Computed values

HgInPSe (R3m), gallium substitutional on indium (Ga_In), 7.69% Ga doping; PBE0 (remark: doubtful: differences from other cells or methods may come from unequal k-meshes, smearings or other settings); computed widest gap near the Fermi level: 1.359 eV; computed gap between filled and empty levels: 1.359 eV
BiTaO₄ (bismuth tantalate) (Pnc2), neutral bismuth on the tantalum site (Bi_Ta), vs. pure elements, 24 atoms/cell; SCAN (remark: doubtful: it includes the strain energy of another functional's geometry); formation energy: 8.12 eV
La₂Sb (P4/nmm), (001) surface plane, d_slab = 9.0 Å; v2-sregTM; density of states within about 0.2 eV of the Fermi level: 1.563 states/eV per atom
ordered W₀.₅Mo₀.₅S₁.₅Se₀.₅ (Cm), neutral missing molybdenum atom (V_Mo), vs. pure elements, 36 atoms/cell; rVV10; formation energy: 5.70 eV
Ba₂BiNbO₆ (C2/m), (010) surface plane, d_slab = 9.0 Å; hybrid DFT (HSE06); ionization potential: 4.75 eV
ordered CdSe₀.₆₂₅Te₀.₃₇₅ (P3m1), neutral missing selenium atom (V_Se) (site 5 of 5), vs. pure elements, 48 atoms/cell; DFT (r2SCAN); formation energy: 3.17 eV
TaW₃Se₈ (Imm2); HSE06+D3(BJ); density of states within about 0.4 eV of the Fermi level: 0.206 states/eV per atom
Mg₃Y₂Lu₂Co₂ (P2/m); PET-OMat-S (machine-learned potential); shear modulus (Hill average): 24.22 GPa; Young's modulus (Hill average): 61.64 GPa; highest zone-centre vibration of the computed cell: 249.2 cm⁻¹; energy of mixing from Mg3Y4Co2 and Mg3Lu4Co2 in the P2/m structure: 9.709 meV/atom; Poisson's ratio (Hill average): 0.273; longitudinal speed of sound in a polycrystal: 3.694 km/s
Cu4Zn2TiGeS8 (Pm); PET-OMAD-S (machine-learned potential); formation energy: -0.63 eV per atom
Cs₂RbMg₁₂As₉ (Cmmm); DFT (PBEsol); volume: 26.2 Å³ per atom
ordered Cs₂AuCuTe₀.₅SeS₀.₅ (P1); vdW-DF-cx; volume: 37.4 Å³ per atom
CuAlSe₂ (copper aluminum diselenide) (P4₂/m), (101) surface plane, d_slab = 4.2 Å; HSE12; computed band gap: 3.07 eV [measured: bulk CuAlSe2 (chalcopyrite, I-42d): band gap 2.7 eV (direct)]
PdHgRh2O6 (Cmmm), N substituting for O (2-fold site), 1 in 18; DFT (r2SCAN); density of states within about 0.4 eV of the Fermi level: 0.481 states/eV per atom
chalcopyrite copper indium sulfide (I-42d), iridium substitutional on indium (Ir_In), substitution level 1/10; hybrid DFT (HSE06) (remark: doubtful: the run may have ended in a false, metastable or unconverged electronic or spin state); computed widest gap near the Fermi level: 0.499 eV; computed gap between filled and empty levels: 0.499 eV [measured: undoped CuInS2 (chalcopyrite, I-42d): band gap 1.53 eV (single crystal, 300 K, spectroscopic ellipsometry)]
monoclinic gallium telluride, mercury substitutional on gallium (Hg_Ga) (site 1 of 3), 16.7% Hg doping; r2SCAN+D3(BJ) (remark: doubtful); net spin moment of the cell: 0.169 μB; largest spin moment on one atom: 0.101 μB
ordered Sc₀.₂₅In₀.₅Al₀.₂₅N (P2/m), arsenic substitutional on nitrogen (As_N) (next to 2 Al, 3 In and 1 Sc), substitution level 1/16; DD-r2SCANH; computed widest gap near the Fermi level: 2.038 eV; computed gap between filled and empty levels: 2.038 eV